Calculated properties

| crystal | space group | system | theory | remark | result | lab value |
|---|---|---|---|---|---|---|
| MgZn3STe3 | Pm | - | rMGGAC | - | hole mass (harmonic mean over directions) 0.365 m_e | - |
| rhenium diboride (ReB2) | R-3m | (10-10) in-plane biaxial strain of +0.8% | DFT-r2SCAN | - | volume 9 Å³/atom | unstrained ReB2 (P63/mmc): volume = 9.08 Å³/atom (diffraction) |
| SnSi5C6 | P3m1 | (0001) in-plane biaxial strain of -1.6% | DFT-PBEsol | without LO-TO splitting | top optical phonon 938 cm-1 | - |
| Mg2MoWSe8 | C2 | - | SCAN+rVV10 | doubtful: the gap is so narrow that the bands may be crossed or inverted | computed band gap 0.1 eV | - |